Calculated properties

Calculations on Mg2Hf7O16 in R-3 with SevenNet-0 (machine-learned potential) yield an elastic constant C44 of 87.93 GPa, a Poisson's ratio (Hill average) of 0.315, a longitudinal speed of sound in a polycrystal of 5.606 km/s, a transverse speed of sound in a polycrystal of 2.911 km/s and an elastic Debye temperature of 423.5 K.
With r²SCAN, we obtain for Ba4SbTe2I in Cmme an energy of formation of -1.9 eV/atom.
With r²SCAN+rVV10, we obtain for LiVPtCd in F-43m an energy of formation of -0.2 eV/atom.
Calculations on Ba2Ge2AsP3 in C2 (-1.6% uniaxial strain along [001]) with vdW-DF-C09 yield a theoretical smallest direct gap of 0.451 eV.
With GGA-PBEsol, we obtain for CdHgBeTe3 in I4mm (at 1 GPa) a density of states within about 0.2 eV of the Fermi level of 0.389 states/eV per atom.
With SevenNet-0 (machine-learned potential), we obtain for Ir5MoRuTa in No. 25 a shear modulus (Hill average) of 70.48 GPa, a Young's modulus (Hill average) of 196.7 GPa, a Poisson's ratio (Hill average) of 0.396, a longitudinal speed of sound in a polycrystal of 4.685 km/s, a transverse speed of sound in a polycrystal of 1.948 km/s and an elastic Debye temperature of 266.2 K.
With HSE, we obtain for B4CrMgMn2 in No. 47 a volume of 9 Å³/atom.
With rSCAN, we obtain for CuPd in No. 166 a volume of 13 Å³/atom. As measured, CuPd (Pm-3m) has a volume of 13.34 Å³/atom (diffraction).
With r²SCAN, we obtain for As6MoTaW4 in No. 156 a density of states within about 0.4 eV of the Fermi level of 0.950 states/eV per atom.
Calculations on Zr3Fe2Cu in Cmmm with DFT-LDA yield a density of states within about 0.2 eV of the Fermi level of 0.737 states/eV per atom.
Calculations on HfNaNbO6Sr in No. 216 with GGA-PBEsol yield a theoretical smallest direct gap of 2.537 eV.
Calculations on F5OV2 in No. 5 ((001) biaxial strain, ε = -3.6%) with r²SCAN yield a volume of 12 Å³/atom.